Compound; Symmetry; Method; Calculated energy gap [eV]; lab value
Al3GaP4; P3m1; DFT-r2SCAN; 2.03; -
orthorhombic InS; -; an optimally tuned hybrid with spin-orbit coupling; 1.97; band gap 1.9 eV (single crystal, 300 K, optical measurements)